Calculated properties

Experimentally, PbS (Fm-3m) has a volume of 26.06 Å³/atom (250 K, diffraction). PbS [#63] was studied in r²SCAN+rVV10, where its atomic volume equals 26 Å^3/atom. Fe2AgIn3 [#123] was studied in DFT-PBEsol (remark: without LO-TO splitting), where its top zone-centre optical mode equals 209 cm^-1. Within DFT (LDA), K5H4Br [R-3m] is found to have an E_f of -0.6 eV atom⁻¹. IrAgPtNiAl4 [#47] was studied in DFT-PBEsol, where its calculated band gap equals 0.0 eV. Ag13In3 [#38] (+2% [100] uniaxial strain) was studied in BEEF-vdW, where its atomic volume equals 20 Å^3/atom. Within PET-OMat-S (machine-learned potential), Mg4Sb2N [#139] is found to have an isotropic shear modulus μ (Hill approximation) of 30.59 GPa, a modulus of elasticity (Hill average) of 79.28 GPa, a c11 of 95.94 GPa, a c12 of 46.22 GPa, a c13 of 46.52 GPa and a c33 of 114.0 GPa. Co3Pt2Ni [#156] was studied in SevenNet-l3i5 (machine-learned potential), where its wavenumber of the lowest-lying optical phonon at the Brillouin zone centre (negative if imaginary) equals 43.84 cm^-1. Na2LiCa6N3Se3 [C2/m] (-1.5% biaxial strain in the (100) plane) was studied in PET-MAD-S 1.6+D3(BJ) (machine-learned potential), where its elastic strain energy equals 3.857 meV/atom and its mean in-plane normal stress in the tension-positive convention equals -2.196 GPa. Within GLLB-SC, Na4K2I5Cl [#12] (shear strain of +1.2% between the [010] and [001] directions) (remark: doubtful: the differences between the cells may be largely numerical noise or rounding) is found to have a calculated smallest valence-to-conduction band gap at the same k-point of 6.693 eV. Experimentally, unstrained FeWO4 (ferberite, P2/c) has a refractive index of 2.305 (single listed value for biaxial crystal). ferberite (FeWO4) [#13] ((001) in-plane biaxial strain of +1.5%) was studied in DFT-r2SCAN, where its 589 nm reflectivity equals 14.55 %, its index of refraction at 589 nm equals 2.219, its imaginary refractive index (589 nm) equals 0.160, its index of refraction at 193 nm equals 1.774 and its imaginary refractive index (193 nm) equals 1.141. Hf2ZrGeO8 [#65] was studied in DD-RSH-CAM, where its calculated smallest valence-to-conduction band gap at the same k-point equals 5.286 eV. Within SevenNet-l3i5 (machine-learned potential), GdScCu4 [#51] is found to have an energy relative to the Pmna ordering of -1.574 meV/atom. Within r²SCAN+rVV10, FeGe2C6P6 [#147] (in the FePb2C6P6 lattice) is found to have a bulk modulus of 2 GPa. Ca3SbBrCl2 [P4/mmm] was studied in DFT-r2SCAN, where its electron band mass equals 0.42 m0. RbNiO6I [#149] was studied in DFT-PBEsol, where its bulk modulus equals 58 GPa. Within DFT-PBEsol, RbMgSb [#129] is found to have an E_f of -0.6 eV atom⁻¹. CIAs [Pmmn] was studied in PET-OMat-S+D3(BJ) (machine-learned potential), where its E_f equals 1.1 eV atom⁻¹. Pb2Mg2SSe3 [P4mm] (at 1.5 GPa) was studied in DFT-PBEsol, where its calculated smallest valence-to-conduction band gap at the same k-point equals 0.855 eV. Within WC, Mg3Zn3S2Se4 [#156] (at 1 GPa) is found to have an electron band mass of 0.16 m0. Experimentally, C4H9N7 (P21/m) has a volume of 9.42 Å³/atom (273 K, diffraction). Within r²SCAN+D3(BJ), C4H9N7 [#11] is found to have an atomic volume of 9 Å^3/atom. Hg2CdSeTe2 [#156] was studied in DFT-HSE06, where its calculated smallest valence-to-conduction band gap at the same k-point equals 0.169 eV. Within DFT-r2SCAN, infinite-layer SrCuO2 (at 4 GPa) is found to have a change in cell volume of -3.120 %. Ti2SiN [R-3m] was studied in PET-MAD-S 1.6 (machine-learned potential), where its c44 equals 116.0 GPa, its Voigt-Reuss-Hill Poisson ratio ν_VRH equals 0.244, its vL (polycrystal) equals 7.981 km/s, its transverse elastic wave velocity in the polycrystal equals 4.645 km/s and its elastic Debye temperature θD equals 661.1 K. When unstrained AgInSe2 (chalcopyrite, I-42d) is measured, the band gap is 1.24 eV (300 K). Within GW (G₀W₀@HSE06), chalcopyrite AgInSe2 (+2.4% [001] uniaxial strain) is found to have a calculated band gap of 1.0 eV. α-CO [P213] (at 2 GPa) was studied in rev-vdW-DF2, where its calculated band gap equals 5.3 eV. Within DFT-PBEsol, W2IrPtNi2 [#99] is found to have an atomic volume of 14 Å^3/atom. Zn4In2AsPN8 [#6] was studied in DFT-HSE06, where its atomic volume equals 12 Å^3/atom. LaZn2GaAl [#44] ((001) in-plane biaxial strain of -0.5%) was studied in MACE-MPA-0 (machine-learned potential), where its atomic volume equals 20 Å^3/atom. FePdPtAu5 [Pmm2] was studied in optB88-vdW (remark: not the ground state), where its magnetization M equals 0.4 μB per atom. Within TASK, MgBe3S3Se [#25] is found to have a calculated band gap of 4.1 eV. Ga2Al4N5P [P3m1] was studied in MS1, where its average DOS within approximately ±0.4 eV of the Fermi level equals 0.040 states/eV per atom. Within PET-OMat-S (machine-learned potential), V4RhPt [#216] is found to have a wavenumber of the lowest-lying optical phonon at the Brillouin zone centre (negative if imaginary) of 125.0 cm^-1.